{"compound": "LaPS", "space_group": "#62", "method": "r2SCAN meta-GGA", "BTE-calculated LTC along the a axis at 300 K using r2SCAN [W/m-K]": 5.04, "BTE-calculated b-direction phonon thermal conductivity κ_ph at 300 K in r2SCAN [W/m-K]": 7.42, "c-axis phonon thermal conductivity κ_ph at T = 300 K (Boltzmann transport equation, r²SCAN meta-GGA) [W/m-K]": 2.93, "Λ_50 at 300 K (phonon BTE, r2SCAN) [nm]": 36.6, "directionally averaged lattice thermal conductivity κ_l at 300 K for a monoisotopic composition (Peierls–Boltzmann equation, r2SCAN) [W/m-K]": 5.15, "four-phonon scattering rate of heat-carrying phonons normalized to their total rate at 300 K (Boltzmann equation, r2SCAN functional) [%]": 3.9}
{"compound": "YSb3Te6", "space_group": "#11", "method": "r2SCAN+rVV10", "BTE-calculated LTC along the a axis at 300 K using r2SCAN [W/m-K]": 0.64, "BTE-calculated b-direction phonon thermal conductivity κ_ph at 300 K in r2SCAN [W/m-K]": 1.46, "c-axis phonon thermal conductivity κ_ph at T = 300 K (Boltzmann transport equation, r²SCAN meta-GGA) [W/m-K]": 0.47, "Λ_50 at 300 K (phonon BTE, r2SCAN) [nm]": 17.7, "directionally averaged lattice thermal conductivity κ_l at 300 K for a monoisotopic composition (Peierls–Boltzmann equation, r2SCAN) [W/m-K]": 0.85, "four-phonon scattering rate of heat-carrying phonons normalized to their total rate at 300 K (Boltzmann equation, r2SCAN functional) [%]": 6.4}
{"compound": "Y3GaTe2", "space_group": "Immm", "method": "r2SCAN meta-GGA", "remark": "without scattering by electrons; metallic, and in good metals electrons carry most of the heat; the lattice part leaves out scattering by electrons, so may be too high", "BTE-calculated LTC along the a axis at 300 K using r2SCAN [W/m-K]": 12.91, "BTE-calculated b-direction phonon thermal conductivity κ_ph at 300 K in r2SCAN [W/m-K]": 15.42, "c-axis phonon thermal conductivity κ_ph at T = 300 K (Boltzmann transport equation, r²SCAN meta-GGA) [W/m-K]": 11.89, "directionally averaged lattice thermal conductivity κ_l at 300 K for a monoisotopic composition (Peierls–Boltzmann equation, r2SCAN) [W/m-K]": 13.76, "r2SCAN Boltzmann-transport lattice thermal conductivity κ_l along the best-conducting direction at 300 K [W/m-K]": 15.42}
{"compound": "NaP4N7", "space_group": "C2/c", "method": "r2SCAN meta-GGA", "BTE-calculated LTC along the a axis at 300 K using r2SCAN [W/m-K]": 12.20, "BTE-calculated b-direction phonon thermal conductivity κ_ph at 300 K in r2SCAN [W/m-K]": 17.35, "c-axis phonon thermal conductivity κ_ph at T = 300 K (Boltzmann transport equation, r²SCAN meta-GGA) [W/m-K]": 29.00, "Λ_50 at 300 K (phonon BTE, r2SCAN) [nm]": 84.6, "directionally averaged lattice thermal conductivity κ_l at 300 K for a monoisotopic composition (Peierls–Boltzmann equation, r2SCAN) [W/m-K]": 19.12, "four-phonon scattering rate of heat-carrying phonons normalized to their total rate at 300 K (Boltzmann equation, r2SCAN functional) [%]": 10.8}
{"compound": "Zr7Sr2O16", "space_group": "#148", "method": "r2SCAN meta-GGA", "BTE-calculated LTC along the a axis at 300 K using r2SCAN [W/m-K]": 5.67, "BTE-calculated b-direction phonon thermal conductivity κ_ph at 300 K in r2SCAN [W/m-K]": 5.67, "c-axis phonon thermal conductivity κ_ph at T = 300 K (Boltzmann transport equation, r²SCAN meta-GGA) [W/m-K]": 6.72, "Λ_50 at 300 K (phonon BTE, r2SCAN) [nm]": 38.9, "directionally averaged lattice thermal conductivity κ_l at 300 K for a monoisotopic composition (Peierls–Boltzmann equation, r2SCAN) [W/m-K]": 6.04, "four-phonon scattering rate of heat-carrying phonons normalized to their total rate at 300 K (Boltzmann equation, r2SCAN functional) [%]": 3.5}
{"compound": "AlZnON", "space_group": "#26", "method": "r2SCAN meta-GGA", "BTE-calculated LTC along the a axis at 300 K using r2SCAN [W/m-K]": 28.86, "BTE-calculated b-direction phonon thermal conductivity κ_ph at 300 K in r2SCAN [W/m-K]": 22.19, "c-axis phonon thermal conductivity κ_ph at T = 300 K (Boltzmann transport equation, r²SCAN meta-GGA) [W/m-K]": 25.91, "Λ_50 at 300 K (phonon BTE, r2SCAN) [nm]": 177.3, "directionally averaged lattice thermal conductivity κ_l at 300 K for a monoisotopic composition (Peierls–Boltzmann equation, r2SCAN) [W/m-K]": 26.63, "four-phonon scattering rate of heat-carrying phonons normalized to their total rate at 300 K (Boltzmann equation, r2SCAN functional) [%]": 8.5}
{"compound": "NaBeAs", "space_group": "P63/mmc", "method": "r2SCAN meta-GGA", "BTE-calculated LTC along the a axis at 300 K using r2SCAN [W/m-K]": 14.08, "BTE-calculated b-direction phonon thermal conductivity κ_ph at 300 K in r2SCAN [W/m-K]": 14.08, "c-axis phonon thermal conductivity κ_ph at T = 300 K (Boltzmann transport equation, r²SCAN meta-GGA) [W/m-K]": 3.00, "Λ_50 at 300 K (phonon BTE, r2SCAN) [nm]": 29.0, "directionally averaged lattice thermal conductivity κ_l at 300 K for a monoisotopic composition (Peierls–Boltzmann equation, r2SCAN) [W/m-K]": 10.39, "four-phonon scattering rate of heat-carrying phonons normalized to their total rate at 300 K (Boltzmann equation, r2SCAN functional) [%]": 31.4}
{"compound": "ordered CdSe0.75S0.25", "space_group": "#31", "method": "r2SCAN+rVV10", "BTE-calculated LTC along the a axis at 300 K using r2SCAN [W/m-K]": 4.41, "BTE-calculated b-direction phonon thermal conductivity κ_ph at 300 K in r2SCAN [W/m-K]": 4.63, "c-axis phonon thermal conductivity κ_ph at T = 300 K (Boltzmann transport equation, r²SCAN meta-GGA) [W/m-K]": 4.96, "Λ_50 at 300 K (phonon BTE, r2SCAN) [nm]": 152.2, "directionally averaged lattice thermal conductivity κ_l at 300 K for a monoisotopic composition (Peierls–Boltzmann equation, r2SCAN) [W/m-K]": 4.74, "four-phonon scattering rate of heat-carrying phonons normalized to their total rate at 300 K (Boltzmann equation, r2SCAN functional) [%]": 40.0}
{"compound": "Ca2BaO3", "space_group": "#164", "method": "r2SCAN meta-GGA", "BTE-calculated LTC along the a axis at 300 K using r2SCAN [W/m-K]": 4.32, "BTE-calculated b-direction phonon thermal conductivity κ_ph at 300 K in r2SCAN [W/m-K]": 4.32, "c-axis phonon thermal conductivity κ_ph at T = 300 K (Boltzmann transport equation, r²SCAN meta-GGA) [W/m-K]": 3.29, "Λ_50 at 300 K (phonon BTE, r2SCAN) [nm]": 9.3, "directionally averaged lattice thermal conductivity κ_l at 300 K for a monoisotopic composition (Peierls–Boltzmann equation, r2SCAN) [W/m-K]": 4.00, "four-phonon scattering rate of heat-carrying phonons normalized to their total rate at 300 K (Boltzmann equation, r2SCAN functional) [%]": 9.7}
{"compound": "InZn2AgS4", "space_group": "#121", "method": "r2SCAN meta-GGA", "BTE-calculated LTC along the a axis at 300 K using r2SCAN [W/m-K]": 3.88, "BTE-calculated b-direction phonon thermal conductivity κ_ph at 300 K in r2SCAN [W/m-K]": 3.88, "c-axis phonon thermal conductivity κ_ph at T = 300 K (Boltzmann transport equation, r²SCAN meta-GGA) [W/m-K]": 3.54, "Λ_50 at 300 K (phonon BTE, r2SCAN) [nm]": 59.2, "directionally averaged lattice thermal conductivity κ_l at 300 K for a monoisotopic composition (Peierls–Boltzmann equation, r2SCAN) [W/m-K]": 3.81, "four-phonon scattering rate of heat-carrying phonons normalized to their total rate at 300 K (Boltzmann equation, r2SCAN functional) [%]": 26.4}
{"compound": "lanthanum zirconate", "space_group": "#227", "method": "r2SCAN meta-GGA", "BTE-calculated LTC along the a axis at 300 K using r2SCAN [W/m-K]": 2.34, "BTE-calculated b-direction phonon thermal conductivity κ_ph at 300 K in r2SCAN [W/m-K]": 2.34, "c-axis phonon thermal conductivity κ_ph at T = 300 K (Boltzmann transport equation, r²SCAN meta-GGA) [W/m-K]": 2.34, "Λ_50 at 300 K (phonon BTE, r2SCAN) [nm]": 18.7, "directionally averaged lattice thermal conductivity κ_l at 300 K for a monoisotopic composition (Peierls–Boltzmann equation, r2SCAN) [W/m-K]": 2.35, "four-phonon scattering rate of heat-carrying phonons normalized to their total rate at 300 K (Boltzmann equation, r2SCAN functional) [%]": 15.0, "measured": "thermal conductivity 1.55 W/(m K) (pyrochlore, approximate, at elevated temperature up to about 800 C), thermal conductivity 2.41 W/(m K) (polycrystal, 98.75% dense, 295 K, laser flash)"}
{"compound": "SnSbTe3", "space_group": "#11", "method": "r2SCAN+rVV10", "remark": "without scattering by electrons; metallic, and in good metals electrons carry most of the heat; the lattice part leaves out scattering by electrons, so may be too high", "BTE-calculated LTC along the a axis at 300 K using r2SCAN [W/m-K]": 2.07, "BTE-calculated b-direction phonon thermal conductivity κ_ph at 300 K in r2SCAN [W/m-K]": 2.23, "c-axis phonon thermal conductivity κ_ph at T = 300 K (Boltzmann transport equation, r²SCAN meta-GGA) [W/m-K]": 0.61, "directionally averaged lattice thermal conductivity κ_l at 300 K for a monoisotopic composition (Peierls–Boltzmann equation, r2SCAN) [W/m-K]": 1.65, "r2SCAN Boltzmann-transport lattice thermal conductivity κ_l along the best-conducting direction at 300 K [W/m-K]": 2.23}
{"compound": "PdGeF6", "space_group": "#148", "method": "r2SCAN meta-GGA", "remark": "without scattering by spins", "BTE-calculated LTC along the a axis at 300 K using r2SCAN [W/m-K]": 6.70, "BTE-calculated b-direction phonon thermal conductivity κ_ph at 300 K in r2SCAN [W/m-K]": 6.70, "c-axis phonon thermal conductivity κ_ph at T = 300 K (Boltzmann transport equation, r²SCAN meta-GGA) [W/m-K]": 8.80, "directionally averaged lattice thermal conductivity κ_l at 300 K for a monoisotopic composition (Peierls–Boltzmann equation, r2SCAN) [W/m-K]": 7.44, "r2SCAN Boltzmann-transport lattice thermal conductivity κ_l along the best-conducting direction at 300 K [W/m-K]": 8.80}
{"compound": "GaZn2O2N", "space_group": "#36", "method": "r2SCAN meta-GGA", "BTE-calculated LTC along the a axis at 300 K using r2SCAN [W/m-K]": 33.18, "BTE-calculated b-direction phonon thermal conductivity κ_ph at 300 K in r2SCAN [W/m-K]": 37.37, "c-axis phonon thermal conductivity κ_ph at T = 300 K (Boltzmann transport equation, r²SCAN meta-GGA) [W/m-K]": 40.19, "Λ_50 at 300 K (phonon BTE, r2SCAN) [nm]": 208.5, "directionally averaged lattice thermal conductivity κ_l at 300 K for a monoisotopic composition (Peierls–Boltzmann equation, r2SCAN) [W/m-K]": 39.02, "four-phonon scattering rate of heat-carrying phonons normalized to their total rate at 300 K (Boltzmann equation, r2SCAN functional) [%]": 7.4}
{"compound": "Ba3W2O9", "space_group": "R-3c", "method": "r2SCAN meta-GGA", "BTE-calculated LTC along the a axis at 300 K using r2SCAN [W/m-K]": 1.32, "BTE-calculated b-direction phonon thermal conductivity κ_ph at 300 K in r2SCAN [W/m-K]": 1.32, "c-axis phonon thermal conductivity κ_ph at T = 300 K (Boltzmann transport equation, r²SCAN meta-GGA) [W/m-K]": 1.67, "Λ_50 at 300 K (phonon BTE, r2SCAN) [nm]": 7.1, "directionally averaged lattice thermal conductivity κ_l at 300 K for a monoisotopic composition (Peierls–Boltzmann equation, r2SCAN) [W/m-K]": 1.44, "four-phonon scattering rate of heat-carrying phonons normalized to their total rate at 300 K (Boltzmann equation, r2SCAN functional) [%]": 12.5}
{"compound": "luzonite-type In0.75Ga0.25As", "space_group": "#215", "method": "r2SCAN+rVV10", "BTE-calculated LTC along the a axis at 300 K using r2SCAN [W/m-K]": 18.07, "BTE-calculated b-direction phonon thermal conductivity κ_ph at 300 K in r2SCAN [W/m-K]": 18.07, "c-axis phonon thermal conductivity κ_ph at T = 300 K (Boltzmann transport equation, r²SCAN meta-GGA) [W/m-K]": 18.07, "Λ_50 at 300 K (phonon BTE, r2SCAN) [nm]": 286.1, "directionally averaged lattice thermal conductivity κ_l at 300 K for a monoisotopic composition (Peierls–Boltzmann equation, r2SCAN) [W/m-K]": 18.11, "four-phonon contribution to the total scattering rate of heat-carrying phonons at 300 K (dispersion-corrected r2SCAN) [%]": 15.4, "measured": "In0.75Ga0.25As (alloy, F-43m): thermal conductivity 0.08 W/(cm K), or 8 W/(m K) (polycrystal, 300 K)"}
{"compound": "AgIn3As2Te2", "space_group": "P-4m2", "method": "r2SCAN meta-GGA", "remark": "without scattering by electrons", "BTE-calculated LTC along the a axis at 300 K using r2SCAN [W/m-K]": 3.13, "BTE-calculated b-direction phonon thermal conductivity κ_ph at 300 K in r2SCAN [W/m-K]": 3.13, "c-axis phonon thermal conductivity κ_ph at T = 300 K (Boltzmann transport equation, r²SCAN meta-GGA) [W/m-K]": 1.69, "directionally averaged lattice thermal conductivity κ_l at 300 K for a monoisotopic composition (Peierls–Boltzmann equation, r2SCAN) [W/m-K]": 2.66, "r2SCAN Boltzmann-transport lattice thermal conductivity κ_l along the best-conducting direction at 300 K [W/m-K]": 3.13}
{"compound": "ZrCu4Te4", "space_group": "#121", "method": "r2SCAN meta-GGA", "BTE-calculated LTC along the a axis at 300 K using r2SCAN [W/m-K]": 3.16, "BTE-calculated b-direction phonon thermal conductivity κ_ph at 300 K in r2SCAN [W/m-K]": 3.16, "c-axis phonon thermal conductivity κ_ph at T = 300 K (Boltzmann transport equation, r²SCAN meta-GGA) [W/m-K]": 2.43, "Λ_50 at 300 K (phonon BTE, r2SCAN) [nm]": 47.4, "directionally averaged lattice thermal conductivity κ_l at 300 K for a monoisotopic composition (Peierls–Boltzmann equation, r2SCAN) [W/m-K]": 2.94, "four-phonon scattering rate of heat-carrying phonons normalized to their total rate at 300 K (Boltzmann equation, r2SCAN functional) [%]": 10.0}
{"compound": "calcium metatantalate", "space_group": "#62", "method": "r2SCAN meta-GGA", "BTE-calculated LTC along the a axis at 300 K using r2SCAN [W/m-K]": 4.28, "BTE-calculated b-direction phonon thermal conductivity κ_ph at 300 K in r2SCAN [W/m-K]": 9.72, "c-axis phonon thermal conductivity κ_ph at T = 300 K (Boltzmann transport equation, r²SCAN meta-GGA) [W/m-K]": 3.71, "Λ_50 at 300 K (phonon BTE, r2SCAN) [nm]": 23.2, "directionally averaged lattice thermal conductivity κ_l at 300 K for a monoisotopic composition (Peierls–Boltzmann equation, r2SCAN) [W/m-K]": 5.95, "four-phonon scattering rate of heat-carrying phonons normalized to their total rate at 300 K (Boltzmann equation, r2SCAN functional) [%]": 5.5}
{"compound": "Ba2SiSe4", "space_group": "#11", "method": "r2SCAN meta-GGA", "BTE-calculated LTC along the a axis at 300 K using r2SCAN [W/m-K]": 0.54, "BTE-calculated b-direction phonon thermal conductivity κ_ph at 300 K in r2SCAN [W/m-K]": 0.64, "c-axis phonon thermal conductivity κ_ph at T = 300 K (Boltzmann transport equation, r²SCAN meta-GGA) [W/m-K]": 0.63, "Λ_50 at 300 K (phonon BTE, r2SCAN) [nm]": 10.9, "directionally averaged lattice thermal conductivity κ_l at 300 K for a monoisotopic composition (Peierls–Boltzmann equation, r2SCAN) [W/m-K]": 0.60, "four-phonon scattering rate of heat-carrying phonons normalized to their total rate at 300 K (Boltzmann equation, r2SCAN functional) [%]": 17.9}
{"compound": "Rb3BP2", "space_group": "#15", "method": "r2SCAN meta-GGA", "BTE-calculated LTC along the a axis at 300 K using r2SCAN [W/m-K]": 0.71, "BTE-calculated b-direction phonon thermal conductivity κ_ph at 300 K in r2SCAN [W/m-K]": 0.47, "c-axis phonon thermal conductivity κ_ph at T = 300 K (Boltzmann transport equation, r²SCAN meta-GGA) [W/m-K]": 0.71, "Λ_50 at 300 K (phonon BTE, r2SCAN) [nm]": 13.9, "directionally averaged lattice thermal conductivity κ_l at 300 K for a monoisotopic composition (Peierls–Boltzmann equation, r2SCAN) [W/m-K]": 0.61, "four-phonon scattering rate of heat-carrying phonons normalized to their total rate at 300 K (Boltzmann equation, r2SCAN functional) [%]": 16.6}
{"compound": "ZnGeAsP", "space_group": "I212121", "method": "r2SCAN+rVV10", "BTE-calculated LTC along the a axis at 300 K using r2SCAN [W/m-K]": 22.84, "BTE-calculated b-direction phonon thermal conductivity κ_ph at 300 K in r2SCAN [W/m-K]": 24.43, "c-axis phonon thermal conductivity κ_ph at T = 300 K (Boltzmann transport equation, r²SCAN meta-GGA) [W/m-K]": 22.35, "Λ_50 at 300 K (phonon BTE, r2SCAN) [nm]": 294.0, "directionally averaged lattice thermal conductivity κ_l at 300 K for a monoisotopic composition (Peierls–Boltzmann equation, r2SCAN) [W/m-K]": 24.22, "four-phonon scattering rate of heat-carrying phonons normalized to their total rate at 300 K (Boltzmann equation, r2SCAN functional) [%]": 8.0}
{"compound": "Y2Pt2O7", "space_group": "Fd-3m", "method": "r2SCAN meta-GGA", "BTE-calculated LTC along the a axis at 300 K using r2SCAN [W/m-K]": 21.02, "BTE-calculated b-direction phonon thermal conductivity κ_ph at 300 K in r2SCAN [W/m-K]": 21.02, "c-axis phonon thermal conductivity κ_ph at T = 300 K (Boltzmann transport equation, r²SCAN meta-GGA) [W/m-K]": 21.02, "Λ_50 at 300 K (phonon BTE, r2SCAN) [nm]": 195.0, "directionally averaged lattice thermal conductivity κ_l at 300 K for a monoisotopic composition (Peierls–Boltzmann equation, r2SCAN) [W/m-K]": 21.08, "four-phonon scattering rate of heat-carrying phonons normalized to their total rate at 300 K (Boltzmann equation, r2SCAN functional) [%]": 3.3}
{"compound": "LaTeF", "space_group": "#194", "method": "r2SCAN meta-GGA", "BTE-calculated LTC along the a axis at 300 K using r2SCAN [W/m-K]": 4.34, "BTE-calculated b-direction phonon thermal conductivity κ_ph at 300 K in r2SCAN [W/m-K]": 4.34, "c-axis phonon thermal conductivity κ_ph at T = 300 K (Boltzmann transport equation, r²SCAN meta-GGA) [W/m-K]": 5.29, "Λ_50 at 300 K (phonon BTE, r2SCAN) [nm]": 19.6, "directionally averaged lattice thermal conductivity κ_l at 300 K for a monoisotopic composition (Peierls–Boltzmann equation, r2SCAN) [W/m-K]": 4.76, "four-phonon scattering rate of heat-carrying phonons normalized to their total rate at 300 K (Boltzmann equation, r2SCAN functional) [%]": 13.7}
{"compound": "ZnMgTeSe", "space_group": "#160", "method": "r2SCAN+rVV10", "BTE-calculated LTC along the a axis at 300 K using r2SCAN [W/m-K]": 6.96, "BTE-calculated b-direction phonon thermal conductivity κ_ph at 300 K in r2SCAN [W/m-K]": 6.96, "c-axis phonon thermal conductivity κ_ph at T = 300 K (Boltzmann transport equation, r²SCAN meta-GGA) [W/m-K]": 7.67, "Λ_50 at 300 K (phonon BTE, r2SCAN) [nm]": 53.6, "directionally averaged lattice thermal conductivity κ_l at 300 K for a monoisotopic composition (Peierls–Boltzmann equation, r2SCAN) [W/m-K]": 7.54, "four-phonon scattering rate of heat-carrying phonons normalized to their total rate at 300 K (Boltzmann equation, r2SCAN functional) [%]": 21.6}
{"compound": "Ca3BaSiN4", "space_group": "#88", "method": "r2SCAN meta-GGA", "BTE-calculated LTC along the a axis at 300 K using r2SCAN [W/m-K]": 0.97, "BTE-calculated b-direction phonon thermal conductivity κ_ph at 300 K in r2SCAN [W/m-K]": 0.97, "c-axis phonon thermal conductivity κ_ph at T = 300 K (Boltzmann transport equation, r²SCAN meta-GGA) [W/m-K]": 1.00, "Λ_50 at 300 K (phonon BTE, r2SCAN) [nm]": 1.7, "directionally averaged lattice thermal conductivity κ_l at 300 K for a monoisotopic composition (Peierls–Boltzmann equation, r2SCAN) [W/m-K]": 0.98, "four-phonon scattering rate of heat-carrying phonons normalized to their total rate at 300 K (Boltzmann equation, r2SCAN functional) [%]": 17.4}
{"compound": "Gd6TeO12", "space_group": "#148", "method": "r2SCAN meta-GGA", "remark": "without scattering by spins", "BTE-calculated LTC along the a axis at 300 K using r2SCAN [W/m-K]": 4.93, "BTE-calculated b-direction phonon thermal conductivity κ_ph at 300 K in r2SCAN [W/m-K]": 4.93, "c-axis phonon thermal conductivity κ_ph at T = 300 K (Boltzmann transport equation, r²SCAN meta-GGA) [W/m-K]": 6.17, "directionally averaged lattice thermal conductivity κ_l at 300 K for a monoisotopic composition (Peierls–Boltzmann equation, r2SCAN) [W/m-K]": 5.37, "r2SCAN Boltzmann-transport lattice thermal conductivity κ_l along the best-conducting direction at 300 K [W/m-K]": 6.17}
{"compound": "ordered MgSe0.5S0.5", "space_group": "#160", "method": "r2SCAN meta-GGA", "BTE-calculated LTC along the a axis at 300 K using r2SCAN [W/m-K]": 22.38, "BTE-calculated b-direction phonon thermal conductivity κ_ph at 300 K in r2SCAN [W/m-K]": 22.38, "c-axis phonon thermal conductivity κ_ph at T = 300 K (Boltzmann transport equation, r²SCAN meta-GGA) [W/m-K]": 15.02, "Λ_50 at 300 K (phonon BTE, r2SCAN) [nm]": 76.8, "directionally averaged lattice thermal conductivity κ_l at 300 K for a monoisotopic composition (Peierls–Boltzmann equation, r2SCAN) [W/m-K]": 21.35, "four-phonon scattering rate of heat-carrying phonons normalized to their total rate at 300 K (Boltzmann equation, r2SCAN functional) [%]": 10.7}
{"compound": "zinc sulphide", "space_group": "#180", "method": "r2SCAN+rVV10", "BTE-calculated LTC along the a axis at 300 K using r2SCAN [W/m-K]": 8.09, "BTE-calculated b-direction phonon thermal conductivity κ_ph at 300 K in r2SCAN [W/m-K]": 8.09, "c-axis phonon thermal conductivity κ_ph at T = 300 K (Boltzmann transport equation, r²SCAN meta-GGA) [W/m-K]": 7.35, "Λ_50 at 300 K (phonon BTE, r2SCAN) [nm]": 151.6, "directionally averaged lattice thermal conductivity κ_l at 300 K for a monoisotopic composition (Peierls–Boltzmann equation, r2SCAN) [W/m-K]": 8.01, "four-phonon scattering rate of heat-carrying phonons normalized to their total rate at 300 K (Boltzmann equation, r2SCAN functional) [%]": 8.1, "measured": "ZnS (phase not stated): thermal conductivity 27 W/(m K) (polycrystal, CVD, multispectral grade); ZnS (wurtzite, P63mc): thermal conductivity 27 W/(m K) (in the basal plane)"}
{"compound": "ordered Bi2Te2.5S0.5", "space_group": "#8", "method": "r2SCAN+rVV10", "BTE-calculated LTC along the a axis at 300 K using r2SCAN [W/m-K]": 0.48, "BTE-calculated b-direction phonon thermal conductivity κ_ph at 300 K in r2SCAN [W/m-K]": 1.42, "c-axis phonon thermal conductivity κ_ph at T = 300 K (Boltzmann transport equation, r²SCAN meta-GGA) [W/m-K]": 1.35, "Λ_50 at 300 K (phonon BTE, r2SCAN) [nm]": 29.3, "directionally averaged lattice thermal conductivity κ_l at 300 K for a monoisotopic composition (Peierls–Boltzmann equation, r2SCAN) [W/m-K]": 1.07, "four-phonon scattering rate of heat-carrying phonons normalized to their total rate at 300 K (Boltzmann equation, r2SCAN functional) [%]": 9.1}
{"compound": "baddeleyite-type niobium oxynitride", "method": "r2SCAN meta-GGA", "BTE-calculated LTC along the a axis at 300 K using r2SCAN [W/m-K]": 19.34, "BTE-calculated b-direction phonon thermal conductivity κ_ph at 300 K in r2SCAN [W/m-K]": 20.46, "c-axis phonon thermal conductivity κ_ph at T = 300 K (Boltzmann transport equation, r²SCAN meta-GGA) [W/m-K]": 19.15, "Λ_50 at 300 K (phonon BTE, r2SCAN) [nm]": 51.8, "directionally averaged lattice thermal conductivity κ_l at 300 K for a monoisotopic composition (Peierls–Boltzmann equation, r2SCAN) [W/m-K]": 19.71, "four-phonon scattering rate of heat-carrying phonons normalized to their total rate at 300 K (Boltzmann equation, r2SCAN functional) [%]": 2.4}
{"compound": "Mn5O8", "space_group": "C2/m", "method": "r2SCAN meta-GGA", "remark": "without scattering by spins", "BTE-calculated LTC along the a axis at 300 K using r2SCAN [W/m-K]": 9.59, "BTE-calculated b-direction phonon thermal conductivity κ_ph at 300 K in r2SCAN [W/m-K]": 14.08, "c-axis phonon thermal conductivity κ_ph at T = 300 K (Boltzmann transport equation, r²SCAN meta-GGA) [W/m-K]": 14.70, "directionally averaged lattice thermal conductivity κ_l at 300 K for a monoisotopic composition (Peierls–Boltzmann equation, r2SCAN) [W/m-K]": 12.42, "r2SCAN Boltzmann-transport lattice thermal conductivity κ_l along the best-conducting direction at 300 K [W/m-K]": 14.78}